Q: What does SevenNet-l3i5 (machine-learned potential) give for the point defect F_O (site 1 of 4) in Zn₃CdO₄ [P2₁] (sublattice concentration 1/16)?
A: The ΔE_sub is -0.8 eV.

Task: estimate the rVV10 result for a nanosheet of In₂Te₃ [P1] (thickness of 3 layers) (remark: doubtful).
Answer: E_vac − E_F 5.3 eV

Task: estimate the DFT-PBEsol result for Ti substituting for Mn (site 1 of 3) in MnGa [R-3m] (1 in 13).
Answer: cell parameter a 12.47 Å, unit cell dimension c 7.560 Å, average bond length at the dopant site (12 nearest neighbors) 2.550 Å and ΔV/V (per-atom volumes) 1.665 %

Q: What does DFT (r2SCAN) give for the point defect Be_Ni (site 1 of 2) in alpha-MoNiO₄ [C2/m] (sublattice concentration 1/4)?
A: The ΔE_sub is -2.5 eV.

Task: estimate the hybrid DFT (HSE06) result for the (010) surface plane of Zr₈CN₂ [C2/m] (slab thickness = 7.7 Å).
Answer: theoretical energy gap 0.0 eV

Q: What does DFT (r2SCAN) give for the point defect Tl_Al (site 1 of 5) in Al₅Ga₂InAs₈ [Cm] (sublattice concentration 1/10)?
A: The cell parameter a is 26.70 Å, the b-axis lattice constant is 4.073 Å, the unit cell dimension c is 7.063 Å, the average bond length at the dopant site (4 nearest neighbors) is 2.648 Å and the ΔV/V (per-atom volumes) is 1.757 %.

Task: estimate the DFT-PBEsol result for the (10-10) surface plane of SnFe₃Hf₂ [P6₃/mmc] (slab thickness = 13.1 Å).
Answer: nearest-neighbor distance averaged over all atoms 2.521 Å, film thickness t from the outermost nuclear positions 11.80 Å and shortest interatomic contact 2.108 Å

Task: estimate the hybrid DFT (HSE06) result for Hf2W10Mo9C21 [P31m] (close pair) (remark: doubtful: it includes the strain energy of another functional's geometry).
Answer: binding energy E_b of the defect pair (negative for attraction) 0.150 eV

Q: What does DFT (LDA) give for the point defect Vac_Ti× in MoTiS₂Se₂ [P3m1] (24-atom cell, chemical potentials of the pure elements) (remark: doubtful: it includes the strain energy of another functional's geometry)?
A: The energy of formation is 4.6 eV.

Q: What does DFT-PBEsol give for the point defect Rh_Pt in PtSr₂H₄ [I4/mmm] (sublattice concentration 1/5) (remark: doubtful: differences from other cells or methods may come from unequal k-meshes, smearings or other settings)?
A: The highest spin magnetic moment among all atomic sites is 0.313 μ_B.

Q: What does HSE12s give for the (100) surface plane of Fe₂SrNAs [Cmcm] (slab thickness = 5.8 Å) (remark: doubtful: this k-mesh is coarse for a metal)?
A: The E_vac − E_F is 3.3 eV.

Q: What does DFT (r2SCAN) give for a (110) slab of CuAu₂Ta (about 8 Å thick, with palladium in place of the outermost gold)?
A: The E_vac − E_F is 4.4 eV.

Q: What does MACE-MPA-0 (machine-learned potential) give for Ta4IrPdNi2Si8 [Cm] (remark: doubtful: it relaxed to a cell whose proportions differ from the given one's by over 8%)?
A: The bulk elastic modulus is 148 GPa.

Q: What does DFT (r2SCAN) give for the (010) surface of Cu2SiS3 [Fdd2] (11.0 Å film)?
A: The theoretical minimum vertical band gap is 1.403 eV.
Experimentally, bulk Cu2SiS3 (Cc) has a band gap of 2.56 eV (powder).

Q: What does DFT-PBEsol give for the point defect As_Sn in SnHgCu₂S₄ [I-42m] (sublattice concentration 1/4)?
A: The theoretical E_LUMO − E_HOMO is 0.000 eV.

Task: estimate the vdW-DF-cx result for the (100) surface of NaCa3Bi2H [Immm] (11.5 Å film).
Answer: E_vac − E_F 3.4 eV

Task: estimate the optB88-vdW result for a neutral Mo-on-Te antisite (site 3 of 4) in Mo3VTe8 [Imm2] (24-atom cell).
Answer: density of electronic states g(E) within roughly 0.4 eV on either side of the Fermi level 0.522 states/eV per atom, spin polarization near the Fermi level -7.94 %, net magnetic moment of the simulation cell (spin only) 0.880 μ_B and highest spin magnetic moment among all atomic sites 0.601 μ_B

Task: estimate the rVV10 result for SnTeS4 [P2/m].
Answer: average volume per atom 24 Å3/atom

Task: estimate the hybrid DFT (HSE06) result for Hg₃MgSeTe₃ [Pmm2].
Answer: electron band mass 0.06 m0

Q: What does optPBE-vdW give for the (001) surface plane of foordite (Nb₂SnO₆) (slab thickness = 11.1 Å)?
A: The electron affinity (EA) is 4.5 eV.

Q: What does DFT-PBEsol give for the point defect Ti_Zr in Fe₈Nb₃Zr [R3m] (sublattice concentration 1/4)?
A: The density of electronic states g(E) within roughly 0.4 eV on either side of the Fermi level is 1.306 states/eV per atom, the spin polarization near the Fermi level is -9.09 %, the net magnetic moment of the simulation cell (spin only) is 28.68 μ_B and the highest spin magnetic moment among all atomic sites is 1.288 μ_B.

Task: estimate the DFT (r2SCAN) result for the point defect Ge_Bi in Bi₂Ba₂O₂Se₃ [C2/m] (sublattice concentration 1/6).
Answer: cell parameter a 14.00 Å, b-axis lattice constant 4.167 Å, unit cell dimension c 9.953 Å, average distance from the dopant site to its nearest neighbor 1.776 Å and ΔV/V (per-atom volumes) -1.303 %

Task: estimate the DFT-PBEsol result for Mg₆ZnBeS₈ [Amm2].
Answer: electron band mass 0.25 m0

Task: estimate the hybrid DFT (HSE06) result for the point defect Hg_Se× (site 3 of 4) in Zn₅HgSe₆ [R3] (24-atom cell, chemical potentials of the pure elements) (remark: doubtful: it includes the strain energy of another functional's geometry).
Answer: energy of formation 4.6 eV

Q: What does hybrid DFT (HSE06) give for Rb3OI [P63/mmc]?
A: The cell parameter a is 7.921 Å, the unit cell dimension c is 7.038 Å, the mass per unit volume is 3.468 g/cm^3, the nearest-neighbor distance averaged over all atoms is 2.937 Å and the shortest interatomic contact is 2.679 Å.

Task: estimate the DFT-PBEsol result for MgScCu2Ga2 [P-3m1].
Answer: density of electronic states g(E) within roughly 0.2 eV on either side of the Fermi level 0.433 states/eV per atom, Voigt–Reuss–Hill shear modulus 51.55 GPa, VRH Young's modulus 128.6 GPa, elastic tensor component C11 197.7 GPa, elastic tensor component C12 64.53 GPa and elastic tensor component C13 34.75 GPa

Q: What does DFT-PBEsol give for the point defect Se_Pd× (site 2 of 3) in AgPd₃Se₆ [R3] (40-atom host supercell)?
A: The density of electronic states g(E) within roughly 0.4 eV on either side of the Fermi level is 0.475 states/eV per atom.

Task: estimate the DFT (r2SCAN) result for Sc8C2N2SeS3 [C2/m].
Answer: mass per unit volume 4.033 g/cm^3, nearest-neighbor distance averaged over all atoms 2.390 Å, cell parameter a 11.89 Å, b-axis lattice constant 6.868 Å, unit cell dimension c 7.124 Å and conventional-cell β 123.8 degrees

Q: What does DFT (r2SCAN) give for the point defect Vac_Y× in Pd₆Y₂B [P4/mmm] (36-atom host supercell)?
A: The density of electronic states g(E) within roughly 0.4 eV on either side of the Fermi level is 0.280 states/eV per atom.

Task: estimate the DFT (r2SCAN) result for a neutral vanadium-on-nickel antisite in CuNiV₂ [P4/mmm] (36-atom cell, chemical potentials of the pure elements).
Answer: energy of formation 1.1 eV

Q: What does r2SCAN-L give for Ga₃Al₂InSe₅S [Cm] (remark: doubtful: it includes the strain energy of another functional's geometry)?
A: The heat of formation is -0.7 eV per atom.

Q: What does HISS give for the point defect Zn_Ge in scheelite HfGeO₄ (sublattice concentration 1/4)?
A: The theoretical maximum bandgap in the neighbourhood of the Fermi energy is 4.108 eV, the theoretical E_LUMO − E_HOMO is 2.540 eV, the net magnetic moment of the simulation cell (spin only) is 2 μ_B and the highest spin magnetic moment among all atomic sites is 0.779 μ_B.